crystal  space group  method  theoretical E_g [eV]  expt.
chalcopyrite MgSnAs2  I-42d  r2SCANh  1.4  -
K3Ta(O2)4  I-42m  HSE06  5.5  -
α-Mg2V2O7  P21/c  HSE06  4.9  -
CdMgTe2  #115  HSE06  2.3  -
SiAs4Se8  F-43m  HSE06  1.0  -
CuMgInTe3  Cm  HSE06  1.4  -
Lu2O3 (lutetia)  #206  r2SCAN  4.1  band gap = 5.8 eV (cubic)
Cu2O2Sr  #141  DD-r2SCANH with spin-orbit coupling  3.5  band gap = 3.3 eV
CrIn3O6  #148  r2SCAN  1.4  -
Ge3Te4  R-3m  r2SCAN+rVV10  0.0  -
MgO (magnesium oxide)  -  DD-RSH-CAM  8.6  band gap = 7.8 eV (direct)
Gd2O5Zr  #14  HSE06  5.5  -